Q: What does RPBE give for MnFePdSi (F-43m, cubic)?
A: The computed energy band gap is 0.0 eV.

Task: estimate the PBEsol result for TiCrO4 (Cmmm, orthorhombic).
Answer: magnetic moment per atom 0.3 μB per atom

Task: estimate the PET-MAD-S 1.6 (machine-learned potential) result for Mg10AlIn3 (Cm, monoclinic).
Answer: bulk modulus K 43 GPa

Task: estimate the PBE+D4 result for In-site Zn (site 1 of 3) in In3GaSe2S2 (P3m1, trigonal) ((0001)-oriented, in-plane biaxial strain of -3%, 1 of 12 sites doped).
Answer: computed largest spacing between adjacent energy levels near the Fermi level 1.001 eV and computed energy gap between occupied and unoccupied states 0.000 eV

Q: What does PBE give for a neutral Ag vacancy in CaAg (Cmcm, orthorhombic) (24-atom cell, Ag-rich growth conditions) (remark: doubtful: it includes the strain energy of another functional's geometry)?
A: The formation enthalpy is 0.7 eV.

Q: What does rev-vdW-DF2 give for neutral H in an interstitial position in 2H-molybdenum(IV) telluride (P63/mmc, hexagonal) (simulation box of 24 atoms)?
A: The computed largest spacing between adjacent energy levels near the Fermi level is 0.570 eV and the computed energy gap between occupied and unoccupied states is 0.000 eV.
As measured, undoped MoTe2 (2H, P63/mmc) has a band gap of 1.0 eV.

Task: estimate the r2SCAN result for a neutral N vacancy in NaTaN2 (R-3m, rhombohedral) (simulation box of 28 atoms).
Answer: mean outward NN displacement Δr around the defect 0.155 Å and greatest distance moved by any host atom 0.163 Å

Q: What does r2SCAN give for Sb-site Te in In4PAs2Sb (R3m, rhombohedral) (1/4 substitution) (remark: doubtful)?
A: The energy of substitution is -0.1 eV.

Q: What does LDA give for a neutral Zn-on-Mg antisite (site 1 of 2) in Mg3ZnO4 (P-6m2, hexagonal) (supercell size: 32 atoms, reference: pure elements) (remark: doubtful: it includes the strain energy of another functional's geometry)?
A: The formation enthalpy is 2.5 eV.

Task: estimate the vdW-DF-cx result for a neutral As interstitial in Nb2CAs MAX phase (P63/mmc) (32-atom cell).
Answer: N(E) within ~0.4 eV of EF 0.390 states/eV per atom

Task: estimate the PBEsol result for Rh3Si2 (P-3m1, trigonal) (-1% biaxial strain in the (0001) plane).
Answer: N(E) within ~0.4 eV of EF 0.230 states/eV per atom

Q: What does vdW-DF-cx give for Y2Sc3N5 (C2/m, monoclinic)?
A: The computed energy gap between occupied and unoccupied states is 0.000 eV.

Task: estimate the PBEsol result for HfTiO4 (hafnium titanate) (C2/m, monoclinic).
Answer: lattice constant a 10.78 Å, b 3.907 Å, lattice parameter c 7.688 Å, density ρ 6.364 g/cc, average nearest-neighbour interatomic distance 1.947 Å and cell angle beta (conventional cell) 110.6 deg
Measurements on HfTiO4 (Pbcn) find a density of 7.21 g/cm³.

Q: What does optB88-vdW give for the (101) face of Co2B (dicobalt boride) (I4/mcm, tetragonal) (4.8 Å thin film)?
A: The magnetic moment per atom is 0.7 μB per atom.

Task: estimate the PBE result for LaLuZr2O7 (Imma, orthorhombic) (remark: doubtful: it includes the strain energy of another functional's geometry).
Answer: ΔHf -3.5 eV/atom

Q: What does r2SCAN give for the (11-20) face of CdZnSe2 (P3m1, trigonal) (6.2 Å thin film)?
A: The average nearest-neighbour interatomic distance is 2.458 Å, the film thickness (nucleus to nucleus) is 4.633 Å and the shortest interatomic distance is 2.375 Å.

Q: What does PBE give for the (001) surface of tetragonal CsO2 (I4/mmm) (10.7 Å film)?
A: The γ_surf is 0.1 J/m2.

Task: estimate the r2SCAN result for the (11-20) face of NaLaO2 (sodium lanthanum oxide) (R-3m, rhombohedral) (5.4 Å thin film).
Answer: average nearest-neighbour interatomic distance 2.325 Å, film thickness (nucleus to nucleus) 3.555 Å and shortest interatomic distance 2.250 Å

Q: What does BLYP give for As substituting for N (next to 4 Hf and 2 Ti) in HfTiN2 (P4/mmm) (25% As)?
A: The N(E) within ~0.4 eV of EF is 0.559 states/eV per atom.

Task: estimate the LAK result for the (11-20) face of CdHgTe2 (R3m, rhombohedral) (4.6 Å thin film).
Answer: computed energy band gap 1.8 eV

Task: estimate the HSE06@PBE result for HfSSe (P2/m).
Answer: computed min. direct gap 1.619 eV

Task: estimate the rVV10 result for a neutral Nb-on-W antisite (site 1 of 3) in NbW3Se8 (Pmm2, orthorhombic) (simulation box of 24 atoms).
Answer: N(E) within ~0.4 eV of EF 0.391 states/eV per atom

Q: What does r2SCAN give for LiAlSi (P4/nmm)?
A: The N(E) within ~0.4 eV of EF is 0.118 states/eV per atom.

Task: estimate the PBE result for Ge substituting for Al in GaAlB4N6 (P3m1) (1 in 4).
Answer: lattice constant a 2.761 Å, lattice parameter c 13.99 Å, average nearest-neighbor distance at the 4-coordinate dopant site 1.922 Å and atomic volume change ΔΩ/Ω0 0.720 %

Task: estimate the MACE-MPA-0 (machine-learned potential) result for ZrN (zirconium mononitride) (P63/mmc, hexagonal).
Answer: V/N 13 Å³ per atom
Measurements on ZrN (Fm-3m) find a volume of 11.99 Å³/atom (diffraction).

Q: What does r2SCAN+rVV10 give for the (010) face of InScAl2O6 (P21/c, monoclinic) (10.3 Å thin film)?
A: The computed min. direct gap is 2.636 eV.

Task: estimate the PBE result for Ga2Al2SbAs3 (Pm, monoclinic).
Answer: density ρ 4.464 g/cc, average nearest-neighbour interatomic distance 2.509 Å, lattice constant a 7.166 Å, b 4.142 Å, lattice parameter c 7.172 Å and cell angle beta (conventional cell) 109.3 deg

Q: What does r2SCAN give for AlIn2NP2 (Pm, monoclinic)?
A: The V/N is 20 Å³ per atom.

Q: What does PBEsol give for hcp aluminium?
A: The N(E) within ~0.4 eV of EF is 0.429 states/eV per atom.

Task: estimate the HSEsol result for the (100) face of rutile-type silicon dioxide (6.3 Å thin film).
Answer: EA 3.7 eV
Experimentally, SiO2 (amorphous) has an electron affinity of 0.9 eV (298 K).

Task: estimate the LDA result for the (001) surface of B20 NiSi (P213) (9.0 Å film).
Answer: work function 4.9 eV
In experiments on NiSi (Pnma), the work function is 4.82 eV.

Q: What does PET-OMat-S (machine-learned potential) give for a neutral Sb-on-Te antisite (site 3 of 6) in Bi3SbTe6 (P1, triclinic) (supercell size: 30 atoms, reference: pure elements) (remark: doubtful: it includes the strain energy of another functional's geometry)?
A: The formation enthalpy is 0.7 eV.